Simulation summary

With r2SCAN+D3(BJ)-ATM, we obtain for In3AlP4 (P-43m) an electron effective mass of 0.15 electron masses.
With r2SCAN+rVV10, we obtain for spinel AlV2O4 (No. 227) (started as Fd-3m) a volume of 10.1 Å³ per atom. In the lab, it shows a volume of 9.82 Å³/atom (diffraction).
Calculations on Zr2TiMoSi8 (No. 3) (+2% uniaxial strain along [100]) with PBE yield a lattice constant a of 6.204 Å, a lattice constant b of 4.906 Å, a lattice constant c of 6.055 Å, a density of 4.967 g/cm³, a mean distance to the nearest neighbour of 2.575 Å and a shortest distance from Si to its first shell of neighbours of 2.524 Å.
Calculations on La2BiF2Cl (P4mm) with r2SCAN yield an electron effective mass of 0.27 electron masses.